Computed values

| Compound | Space group | Case | Theory | Remark | Result | expt. |
|---|---|---|---|---|---|---|
| As3Sn3Y10 | P-62m, hexagonal | - | r²SCAN+D3(BJ) | - | DOS within ~0.4 eV of EF 0.648 states/eV per atom | - |
| BaSr2Fe2O6 | I4/mmm | (101) surface, 7.6 Å film | r2SCAN | not the ground state | surface energy γ 0.8 J/m² | - |
| AlGaO8Sb2 | Cm, monoclinic | - | SCAN | - | calculated E_gap 2.6 eV | - |
| Au2KTe2Tl | P-3m1, trigonal | - | MS0 | - | DOS within ~0.2 eV of EF 0.049 states/eV per atom | - |
| AuPd2SbSn | P3m1, trigonal | Ga on the Sn site (Ga(Sn)), 1 of 6 replaced | HSE06 | - | DOS within ~0.4 eV of EF 0.288 states/eV per atom | - |
| ScHfRhZn | F-43m | Ag substituting for Rh, 1 in 8 | PBEsol | - | DOS within ~0.4 eV of EF 0.715 states/eV per atom | - |
| alpha-Br2Ga | Pnna, orthorhombic | (001) surface plane, film 15.0 angstroms in thickness | r2SCAN | - | ionization energy 7.0 eV | - |
| Cd3PbSe2SnTe3 | C2, monoclinic | - | PET-OMAD-S (machine-learned potential) | - | enthalpy of formation -0.4 eV per atom | - |
| In5Sn | R32, rhombohedral | (10-10) surface plane, film 4.9 angstroms in thickness | PBEsol | doubtful | DOS within ~0.2 eV of EF 0.423 states/eV per atom | - |
| Ca2CuFeO3S | P4/nmm, tetragonal | (100) surface plane, film 3.7 angstroms in thickness | PBEsol | - | magnetic moment 0.6 μB per atom | - |
| NbAu2 | P6/mmm | Zn substituting for Au, 1 in 18 | r2SCAN | - | substitution energy E_sub 0.0 eV | - |
| chalcopyrite BCuS2 | - | Mo on the Cu site (Mo(Cu)), 1 of 10 replaced | r2SCAN | doubtful: the run may have ended in a false, metastable or unconverged electronic or spin state | calculated maximum gap around the Fermi energy 0.515 eV; calculated E_LUMO − E_HOMO 0.000 eV | BCuS2 (I-42d): optical gap = 3.61 eV (at an unstated temperature, by diffuse reflectance, on a powder) |
| In4P3Sb | P1, triclinic | neutral Sb on the P site (Sb(P)) (site 1 of 3), supercell size: 32 atoms | r2SCAN | - | average outward breathing displacement of the defect's nearest neighbours 0.194 Å; max. displacement of host atoms 0.201 Å | - |
| HfN2Ti2 | Immm, orthorhombic | - | LDA | - | DOS within ~0.2 eV of EF 0.394 states/eV per atom | - |
| Ca2Ta2O7 | Fd-3m | Cu substituting for Ta, 1 in 8 | HSE06 | doubtful: the moment doesn't fit the electron count, so bands are partly filled on this k-mesh | calculated maximum gap around the Fermi energy 3.327 eV; calculated E_LUMO − E_HOMO 0.000 eV; total magnetization of the cell 1 μB; largest single-site spin moment (m_max) 0.246 μB | - |
| O7Rb2Se2 | C2/c, monoclinic | N on the O site (N(O)) (site 1 of 4), 1 of 28 replaced | r2SCAN | doubtful | calculated maximum gap around the Fermi energy 2.364 eV | - |
| BiClO2Sr | P2_1/m, monoclinic | (010) surface plane, film 6.3 angstroms in thickness | LDA | doubtful: it includes the strain energy of another functional's geometry | surface energy γ 0.7 J/m² | - |
| Ga2Mn2Se5 | P-3m1, trigonal | freestanding sheet, 2-layer | MS0 | not the ground state | calculated E_gap 0.0 eV | - |
| O3RuTi | P2_1/m, monoclinic | Pt on the Ti site (Pt(Ti)), 1 of 8 replaced | r2SCAN | - | unit-cell parameter a 5.319 Å; cell length b 3.194 Å; c-axis length 7.277 Å; change in average atomic volume 1.536 % | - |
| Bi4CuTe7 | P-3m1, trigonal | Ge on the Bi site (Ge(Bi)) (site 2 of 2), 1 of 12 replaced | r²SCAN+rVV10+SOC | - | DOS within ~0.4 eV of EF 0.501 states/eV per atom | - |
| Al8B18Zr | C2/c, monoclinic | pair arrangement: intermediate | PBEsol | - | DOS within ~0.4 eV of EF 0.142 states/eV per atom; pair interaction energy (negative = attractive) 0.110 eV | - |
| C2Hf2NZr | P-3m1, trigonal | (11-20) surface plane, film 9.8 angstroms in thickness | r²SCAN+SOC | - | electron work function 3.3 eV | - |
| Al5P4Sb | Cm, monoclinic | (010) surface plane, film 7.9 angstroms in thickness | r²SCAN+SOC | doubtful: it includes the strain energy of another functional's geometry | surface energy γ 0.9 J/m² | - |
| PbSSeSn | R3m, rhombohedral | neutral Sn vacancy defect (Vac(Sn)) (next to 6 Se), 32 atoms per supercell, pure elements as reference | PET-MAD-S 1.6 (machine-learned potential) | - | formation energy E_f 0.7 eV | - |
| Al4Rh5Zr | P4/mmm, tetragonal | - | vdW-DF3-opt1 | doubtful: it includes the strain energy of another functional's geometry | enthalpy of formation -1.0 eV per atom | - |
| Al3Co2Ru | P4/mmm, tetragonal | (110) surface plane, film 4.1 angstroms in thickness | HSE12 | doubtful: the cells may be in different spin or electronic states, so their differences needn't come from the stated change | DOS within ~0.2 eV of EF 0.235 states/eV per atom | - |
| Ti4Rh3Co | P4/mmm | V substituting for Ti (13-fold site), 1 in 16 | r2SCAN | - | substitution energy E_sub 0.6 eV | - |
| NiS4V2 | C2/m, monoclinic | (010) surface plane, film 4.8 angstroms in thickness | PBEsol | - | DOS within ~0.2 eV of EF 0.544 states/eV per atom | - |
| K2PdS2 | Pbam, orthorhombic | (100) surface plane, film 13.6 angstroms in thickness | r2SCAN | - | surface energy γ 0.6 J/m² | - |
| Cu2RhSe4 | P2/m | neutral N interstitial, 28-atom cell | HISS | - | DOS within ~0.4 eV of EF 0.272 states/eV per atom | - |
| Au3In5Sb | Imm2, orthorhombic | - | PBEsol | - | Debye temperature (elastic) 166.0 K | - |
| K2O8SSe | P1, triclinic | - | r2SCAN | - | calculated E_gap 4.2 eV | - |